Calculated properties

- GaScO3 [R3c]: HSE06 computed bandgap 5.25 eV
- NbZrTi2Si4 [Pmmm]: PET-MAD-S 1.6 (machine-learned potential) volume per atom 15.8 Å^3/atom
- TiHfGe2Si2 [C2], constrained to the TiTaGe2Si2 lattice: LDA electronic density of states near the Fermi level (within about 0.2 eV) 0.330 states/eV per atom
- Mn4Se3Te [Pmm2]: GGA-PBE (remark: doubtful) formation energy -0.32 eV/atom
- IrCo5 [C2/m], +1.5% uniaxial deformation along [100], cell otherwise fixed: LDA (VWN) electronic density of states near the Fermi level (within about 0.2 eV) 1.462 states/eV per atom, spin polarization near the Fermi level -29.27 %, highest spin magnetic moment among all atomic sites 1.745 μ_B
- MgZnSSe [P3m1], [0001] axis strained uniaxially by -0.8%: vdW-DF-C09 volume per atom 22.5 Å^3/atom
- Hf3C2 [R3m]: PET-OMAD-S (machine-learned potential) formation energy -0.82 eV/atom
- GeSi3 [R3m]: PET-MAD-S 1.6 (machine-learned potential) (remark: without LO-TO splitting) highest optical phonon frequency at Γ 496 1/cm [measured: Si0.75Ge0.25 (diamond-type random alloy, Fd-3m): highest zone-centre phonon 502 cm⁻¹ (film, 300 K, Raman scattering)]